DFT results

Task: estimate the PBE result for Ti3Ta3Al2C4 (space group P-3m1, no. 164) (biaxially strained by -0.8% in the (11-20) plane).
Answer: lattice constant c 18.78 Å, density 8.425 g/cm³, mean distance to the nearest neighbour 2.259 Å, shortest distance from C to its first shell of neighbours 2.075 Å, longest distance from C to its first shell of neighbours 2.222 Å and strain normal to the (11-20) plane 0.405 %

Q: What does PBEsol give for double perovskite strontium magnesium molybdenum oxide (space group I4/m, no. 87) (uniaxially strained by -1.2% along [100])?
A: The lattice constant c is 7.979 Å, the density is 5.377 g/cm³, the mean distance to the nearest neighbour is 2.055 Å, the shortest distance from Mo to its first shell of neighbours is 1.906 Å, the longest distance from Mo to its first shell of neighbours is 1.922 Å and the mean transverse strain is 0.299 %.
Measurements on unstrained Sr2MgMoO6 (I4/m) find a = 5.571, c = 7.923 Å (298 K, neutron powder diffraction).

Task: estimate the PBEsol result for Sr2ZrHfO6 (space group I4/m, no. 87) (biaxially strained by +3% in the (110) plane).
Answer: lattice constant c 8.546 Å, density 6.317 g/cm³, mean distance to the nearest neighbour 2.201 Å, shortest distance from O to its first shell of neighbours 2.053 Å, longest distance from O to its first shell of neighbours 2.146 Å and strain normal to the (110) plane -1.451 %

Q: What does PBEsol give for Cu2CdSnO4 (space group P-3m1, no. 164) (biaxially strained by +1% in the (10-10) plane)?
A: The lattice constant c is 11.60 Å, the density is 6.009 g/cm³, the mean distance to the nearest neighbour is 1.905 Å, the shortest distance from Cd to its first shell of neighbours is 2.268 Å, the longest distance from Cd to its first shell of neighbours is 2.284 Å and the strain normal to the (10-10) plane is -1.207 %.

Task: estimate the r2SCAN result for Al2NP (space group R3m, no. 160) (uniaxially strained by +0.5% along [1-100]).
Answer: lattice constant c 17.34 Å, density 2.736 g/cm³, mean distance to the nearest neighbour 2.025 Å, shortest distance from P to its first shell of neighbours 2.246 Å, longest distance from P to its first shell of neighbours 2.337 Å and mean transverse strain -0.120 %

Q: What does r2SCAN give for Al5PAs2Sb2 (space group R3m, no. 160) (remark: doubtful: two programs disagree under PBEsol)?
A: The lattice constant c is 50.70 Å.

Task: estimate the PBEsol result for SrCa2F6 (space group I4/mmm) (+3% uniaxial strain along [100]).
Answer: lattice constant c 16.62 Å, density 3.623 g/cm³, mean distance to the nearest neighbour 2.375 Å, shortest distance from Ca to its first shell of neighbours 2.347 Å, longest distance from Ca to its first shell of neighbours 2.417 Å and mean transverse strain -0.881 %

Q: What does PBE give for MgZn4S3Se2 (space group R3m) (+2.4% uniaxial strain along [1-100])?
A: The lattice constant c is 48.43 Å, the density is 4.015 g/cm³, the mean distance to the nearest neighbour is 2.409 Å, the shortest distance from S to its first shell of neighbours is 2.356 Å, the longest distance from S to its first shell of neighbours is 2.471 Å and the mean transverse strain is -0.685 %.

Q: What does PBE give for AuAlSe2 (space group P3m1, no. 156) (remark: doubtful)?
A: The lattice constant c is 6.849 Å.

Task: estimate the PBEsol result for TiTaCo6 (space group P4/mmm, no. 123) (uniaxially strained by -1.5% along [100]).
Answer: lattice constant c 7.153 Å, density 10.71 g/cm³, mean distance to the nearest neighbour 2.493 Å, shortest distance from Ta to its first shell of neighbours 2.512 Å, longest distance from Ta to its first shell of neighbours 2.553 Å and mean transverse strain 0.544 %

Task: estimate the PBE result for tungsten triselenide (space group P4/nmm, no. 129) (remark: doubtful).
Answer: lattice constant c 6.771 Å

Task: estimate the PBE result for VAu4 (space group I4/m, no. 87) (biaxially strained by -1.2% in the (110) plane).
Answer: lattice constant c 3.995 Å, density 16.35 g/cm³, mean distance to the nearest neighbour 2.830 Å, shortest distance from V to its first shell of neighbours 2.837 Å, longest distance from V to its first shell of neighbours 2.953 Å and strain normal to the (110) plane 1.610 %
When unstrained VAu4 (Ni4Mo type, I4/m) is measured, a = 6.4, c = 3.98 Å.